## C$_2$H$_3$HgClN (space group #11)
r2SCAN+D3(BJ) results
mean distance from the Hg site to its first shell of neighbours: 2.269 Å

## Mg$_2$STe (space group #8)
HSE results
energy of formation: -1.22 eV per atom

## InAl2P2Sb (space group Cm)
mBEEF results
remark: doubtful
hole mass (harmonic mean over directions): 0.259 m_e

## ZnTe (space group #160)
r²SCAN results
volume: 28.6 Å³ per atom
measured: ZnTe (F-43m): volume = 28.22 Å³/atom (diffraction)

## Ca$_2$In (space group #189)
r2SCAN+SOC results
remark: doubtful
density of states within about 0.2 eV of the Fermi level: 0.488 states/eV per atom

## Rb2CaBr4 (space group I4/mmm)
LAK results
energy of formation: -2.26 eV per atom

## Mn$_2$Co$_4$GeSb (space group #123)
PET-OMat-S (machine-learned potential) results
energy of formation: -0.17 eV per atom

## hexagonal CdTe
r2SCAN+rVV10 results
elastic constant C33: 71.83 GPa
elastic constant C44: 10.97 GPa
Poisson's ratio (Hill average): 0.358
longitudinal speed of sound in a polycrystal: 3.229 km/s
transverse speed of sound in a polycrystal: 1.517 km/s
elastic Debye temperature: 155.7 K
measured: CdTe (F-43m): longitudinal speed of sound = 3.08 km/s, Debye temperature = 164 K (from elastic constants); CdTe (zincblende, F-43m): Poisson's ratio = 0.41, transverse speed of sound = 1.7 km/s (300 K)

## Y$_4$AuAsSe$_2$ (space group #10), [010] axis strained uniaxially by +1.6%
SevenNet-l3i5 (machine-learned potential) results
energy relative to the unstrained cell: 0.941 meV/atom
uniaxial stress, positive in tension: 0.749 GPa

## sulvanite (Cu$_3$VS$_4$)
GGA-PBEsol results
hole mass (harmonic mean over directions): 0.698 m_e

## WMnFeGa (space group #93), 15 GPa
r²SCAN results
density of states within about 0.4 eV of the Fermi level: 0.388 states/eV per atom

## BiTaSe$_4$ (space group #12)
HSE06+D3(BJ) results
calculated band gap: 0.00 eV

## VSe$_2$ (space group #186)
vdW-DF2 results
net moment: 0.33 μB per atom

## BaVMnP2 (space group I-4m2), -2.25% biaxial strain in the (001) plane
MGGAC results
remark: doubtful
calculated band gap: 0.00 eV

## Au$_5$Ag (space group #189)
LDA (VWN) results
density of states within about 0.2 eV of the Fermi level: 0.298 states/eV per atom

## NbAlN (space group P4/nmm)
r²SCAN results
volume: 12.2 Å³ per atom